With AM05, we obtain for MgTaN2 (R-3m) an average volume per atom of 10 Å³ per atom.

Calculations on Mg3ZnSeTe3 (Cm) (under biaxial strain of -1.5% in the (100) plane) with DSH yield a calculated energy gap of 3.1 eV.

With HISS, we obtain for Mg5S4Te (I-4m2) (under biaxial strain of -1% in the (001) plane) a calculated direct band gap of 3.162 eV.

With r2SCAN meta-GGA, we obtain for Ag2Ga2SeTe3 (C2) an average volume per atom of 29 Å³ per atom.

With vdW-DF-cx, we obtain for RuCuAl (P4/nmm) a calculated energy gap of 0.0 eV.

Calculations on Na3AuO (Pm-3m) with BEEF-vdW yield a ΔEf of -0.9 eV per atom.

Calculations on InPS3Se (P1) with r2SCAN meta-GGA yield a lowest ω_opt(Γ) (< 0 if imaginary) of 64.37 cm⁻¹, a mean electronic dielectric constant ε∞ of 5.400 and a zero-frequency electronic refractive index (directional average) of 2.324.

In the lab, CuI (zinc blende (gamma), F-43m) shows a highest zone-centre phonon of 133.3 cm⁻¹ (single crystal, 10 K, first-order Raman scattering). With HSE06+D3(BJ), we obtain for CuI (C2/m) (remark: without LO-TO splitting) a highest-frequency Γ mode without LO–TO splitting of 256 cm⁻¹.

With BEEF-vdW, we obtain for LaMo2Si2C (P4/mmm) a ΔEf of -0.5 eV per atom.

Calculations on Zr5Si (R32) with HSE06 hybrid DFT yield a N(E) within ~0.2 eV of EF of 0.552 states/eV per atom.

Calculations on V3WGa2C2 (P3m1) with MS-PBEl yield a ΔEf of -0.4 eV per atom.

With PBEsol+D3, we obtain for NaLiSrBr4 (Cm) a calculated energy gap of 4.3 eV.